Simulation summary

rhombohedral zinc monoxide [R3m, No. 160], +4.5% axial strain in the [0001] direction
functional: PBEsol+D3(BJ)
mean atomic volume: 12 Å3/atom
measured: unstrained ZnO (P63mc): volume 11.90 Å³/atom (293 K, diffraction)

orthorhombic intermetallic BaIn₂ [Imma, No. 74], under biaxial strain of +0.75% in the (001) plane
functional: r2SCAN
remark: without LO-TO splitting
highest Γ-point phonon frequency: 136 cm^-1

Cu2Te [P63/mmc]
functional: PET-OMAD-S (machine-learned potential)
mean atomic volume: 19 Å3/atom

orthorhombic dibarium silicate [Fddd, No. 70]
functional: MS0
formation energy: -3.1 eV/atom
measured: Ba2SiO4 (Pnma): formation enthalpy -544.8 kcal/mol

tetragonal intermetallic Cu₃Sn [I4/mmm, No. 139]
functional: r²SCAN+rVV10
average DOS within approximately ±0.2 eV of the Fermi level: 0.220 states/eV per atom
Fermi-surface average of vF: 10.36 10⁵ m/s

Ag2HgSiSe4 [Pmn21], on the lattice of Ag2HgSiS4
functional: MACE-MPA-0 (machine-learned potential)
remark: without LO-TO splitting
highest Γ-point phonon frequency: 437 cm^-1

tetragonal ScSbSe [P4/nmm, No. 129], +1.5% axial strain in the [001] direction
functional: HSE06
remark: without LO-TO splitting
highest Γ-point phonon frequency: 251 cm^-1

rhombohedral Pt₄S₇Te [R3m, No. 160], constrained to the Mo₄S₇Te lattice
functional: HSE06
theoretical E_gap: 0.8 eV

tetragonal vanadium sulfide V₃S₂ [I4/mmm, No. 139]
functional: HSE06+D3(BJ)
mean atomic volume: 13 Å3/atom

cubic barium strontium silicide BaSrSi [F4̄3m, No. 216]
functional: TASK
theoretical E_gap: 0.8 eV

orthorhombic GaAlNAs [Pmn2₁, No. 31]
functional: PBEsol
ρ_calc: 4.800 g cm⁻³
mean NN distance: 2.048 Å
lattice constant a: 3.519 Å
unit cell dimension b: 6.359 Å
c-axis lattice parameter: 5.740 Å
mean bond length between the As site and its 4 nearest neighbours: 2.402 Å

rhombohedral InGaPSb [R3m, No. 160]
functional: PBEsol
mean atomic volume: 27 Å3/atom

orthorhombic intermetallic Ti₂TaW₃ [Cmmm, No. 65]
functional: EAM (force field)
mean atomic volume: 17 Å3/atom

rhombohedral calcium platinum bromide CaPtBr₆ [R3̄, No. 148]
functional: PET-OMat-S (machine-learned potential)
Voigt–Reuss–Hill shear modulus: 10.33 GPa
Hill-averaged Young's modulus: 26.29 GPa
C11: 29.36 GPa
C12: 7.41 GPa
C13: 16.60 GPa
C33: 41.49 GPa

orthorhombic ZrSSe [Pmn2₁, No. 31]
functional: rVV10
remark: without LO-TO splitting
highest Γ-point phonon frequency: 305 cm^-1

tetragonal strontium lithium oxide SrLiO₂ [P4/mmm, No. 123], constrained to the SrAgO₂ lattice
functional: r2SCAN
average DOS within approximately ±0.2 eV of the Fermi level: 1.208 states/eV per atom
Fermi-surface average of vF: 1.809 10⁵ m/s
direction-averaged Drude plasma frequency: 3.161 eV
in-plane Drude plasma frequency: 3.793 eV
directionally averaged resistivity–mean free path product: 10.96 10⁻¹⁶ Ω m²
in-plane ρλ product: 7.814 10⁻¹⁶ Ω m²

cubic strontium calcium indium oxide SrCaIn₄O₈ [F4̄3m, No. 216], constrained to the SrCaSc₄O₈ lattice
functional: MGGAC
theoretical direct gap Eg,dir: 3.166 eV

Li6NO5I [F-43m]
functional: vdW-DF2
remark: doubtful
harmonic mean of the directional hole effective masses: 3.128 m0

tetragonal scandium manganese gold carbide Sc₂MnAuC [P4/mmm, No. 123], P = 6 GPa
functional: HSE06
remark: not the ground state
theoretical E_gap: 0.0 eV

orthorhombic InGa₂PAs₂ [Imm2, No. 44]
functional: r2SCAN
remark: without LO-TO splitting
highest Γ-point phonon frequency: 336 cm^-1

tetragonal ScTiCu₄GaAl [P4/mmm, No. 123]
functional: LDA
remark: doubtful: it includes the strain energy of another functional's geometry
formation energy: -0.4 eV/atom

cubic potassium niobium selenide K₃NbSe₄ [I4̄3m, No. 217]
functional: TPSSh
mean atomic volume: 33 Å3/atom

trigonal germanium(II) sulfide [P3m1, No. 156], under biaxial strain of -1% in the (0001) plane
functional: r²SCAN+rVV10
minimum optical phonon frequency ω_min at the Γ point (imaginary modes negative): 249.8 cm^-1

rhombohedral hafnium zirconium rhodium arsenide HfZrRh₂As₂ [R3m, No. 160], constrained to the HfZrRh₂Sb₂ lattice
functional: GW (G₀W₀@r²SCAN)
theoretical direct gap Eg,dir: 0.498 eV